Computed values

## MgZn2O3 [I-4m2], +2.4% biaxial strain in the (001) plane
revPBE results
calculated minimum direct band gap: 1.353 eV
observed: MgZn2O3 (alloy, P63mc): band gap = 3.99 eV (film, optical transmission)

## Mn3Sn [I4/mmm], +2.4% biaxial strain in the (001) plane
PBE results
total magnetic moment per atom: 0.23 Bohr magnetons per atom

## BN [F-43m]
LDA (VWN) results
calculated energy band gap: 4.36 eV
observed: band gap = 6.0 eV (cubic, uncertainty 0.5 eV, X-ray emission spectra)

## HfCrN2 [P-6]
PBE results
volumetric mass density: 9.765 g cm⁻³
average nearest-neighbor distance: 1.980 Å
unit-cell edge length a: 5.145 Å
length of lattice vector c: 5.752 Å
mean first-shell distance ⟨R⟩ for the Cr site: 2.013 Å

## BiFe2AlO6 [R3], -4.5% biaxial strain in the (0001) plane
r²SCAN results
total magnetic moment per atom: 0.00 Bohr magnetons per atom

## MnCoPt6 [P4mm], +0.5% uniaxial strain along [100]
PBEsol results
mean density of states in a window of roughly ±0.4 eV centred on EF: 1.121 states/eV per atom
maximum spin magnetic moment on a single atom: 3.648 μB
energy difference ΔE with respect to the unstrained lattice: 0.262 meV per atom
uniaxial stress (tension positive): 1.109 GPa

## zircon-type lutetium phosphate [I4_1/amd], at 10 GPa
PBEsol results
calculated energy band gap: 6.38 eV
observed: LuPO4 (I41/amd) at ambient pressure: band gap = 8.3 eV

## 1T-titanium diselenide, +2% biaxial strain in the (0001) plane
PBE+D3(BJ) results
remark: without LO-TO splitting
highest phonon wavenumber at q = 0 (without LO–TO splitting): 298 cm^-1